First-principles data

Q: What does LDA+SOC give for Na2BaS2 (I4/mmm) (remark: doubtful)?
A: The me* is 0.59 m_e.

Q: What does RS-DDH give for trigonal Cs₂TiCl₆ (P-3m1)?
A: The calculated band gap is 4.80 eV.
In the lab, Cs2TiCl6 (Fm-3m) shows an optical gap of 2.54 eV (film, optical absorption onset).